First-principles data

PBE run on Co₃Pd in C2/m, monoclinic finished: volume = 12.2 Å³/atom
PET-OMat-S (machine-learned potential) run on Al3Cu in I4/mmm finished: volume = 15.1 Å³/atom
LDA run on TiFeCl₆ in R3, rhombohedral finished: volume = 20.6 Å³/atom
LDA run on Sn₂Sb₂Te₅ in R3m, rhombohedral finished: volume = 31.7 Å³/atom
PBEsol run on Ti₃Nb₂C₂N₃ in Imm2, orthorhombic finished: volume = 10.0 Å³/atom
PBE+D3 run on LiCaGaAs2 in P3m1, -3.6% biaxial strain in the (0001) plane finished: volume = 20.0 Å³/atom
revPBE+D3(BJ) run on ordered Mg₀.₅Cd₀.₅Se in I4̄2d, tetragonal finished: volume = 26.6 Å³/atom
PBEsol run on Mg₄CuSe₅ in I4/mmm, tetragonal, biaxial ε_∥ = +0.75%, (001) plane finished: volume = 19.6 Å³/atom
WC run on hexagonal InN finished: volume = 15.9 Å³/atom [expt.: volume 15.39 Å³/atom (diffraction)]
PET-OMAD-S (machine-learned potential) run on Pb₃Si₂C₃ in Amm2, orthorhombic (remark: doubtful: it relaxed to a cell whose proportions differ from the given one's by over 8%) finished: volume = 19.9 Å³/atom
r2SCAN+D3(BJ) run on WMo₂VS₈ in Pm, monoclinic finished: volume = 17.8 Å³/atom
PBE run on LaY₂ScO₆ in R3, rhombohedral, -2% [112̄0] uniaxial strain finished: volume = 14.4 Å³/atom
PET-OMAD-S (machine-learned potential) run on CdSiPSb in R3m finished: volume = 25.0 Å³/atom
revPBE+D3(BJ) run on face-centered cubic Ag finished: volume = 16.6 Å³/atom [expt.: volume 17.06 Å³/atom (diffraction)]
PBE run on alpha-TiO in C2/m, monoclinic finished: volume = 10.9 Å³/atom [expt.: volume 10.80 Å³/atom (diffraction)]
PBEsol run on Ti₃VO₈ in C2/m, monoclinic, -1.5% [010] uniaxial strain finished: volume = 10.1 Å³/atom
PET-OMat-S (machine-learned potential) run on TaVC2 in P-6m2 finished: volume = 12.1 Å³/atom
MACE-MPA-0 (machine-learned potential) run on BiVO₄ in P4/nbm, tetragonal, +1.6% [100] uniaxial strain finished: volume = 13.1 Å³/atom [expt.: unstrained BiVO4 (Pbcn): volume 13.51 Å³/atom (diffraction)]
MACE-MPA-0 (machine-learned potential) run on TiTaRu₂ in P4/mmm, tetragonal finished: volume = 15.2 Å³/atom
SevenNet-l3i5 (machine-learned potential) run on NiAuSn₈ in C222, orthorhombic, biaxial ε_∥ = +2.4%, (100) plane finished: volume = 25.2 Å³/atom
PBEsol run on MgHf₂O₅ in Cmcm, orthorhombic, biaxial ε_∥ = +0.5%, (010) plane finished: volume = 13.1 Å³/atom
MEAM (force field) run on MnFe₂Co₄Ni₅ in Pmm2, orthorhombic finished: volume = 11.2 Å³/atom
PBE run on Cu₂TlSe₂ in I4/mmm, tetragonal, biaxial ε_∥ = +2.4%, (100) plane finished: volume = 22.7 Å³/atom
MACE-MPA-0 (machine-learned potential) run on SrTaZn₄Sb₄ in P2/m, monoclinic finished: volume = 23.0 Å³/atom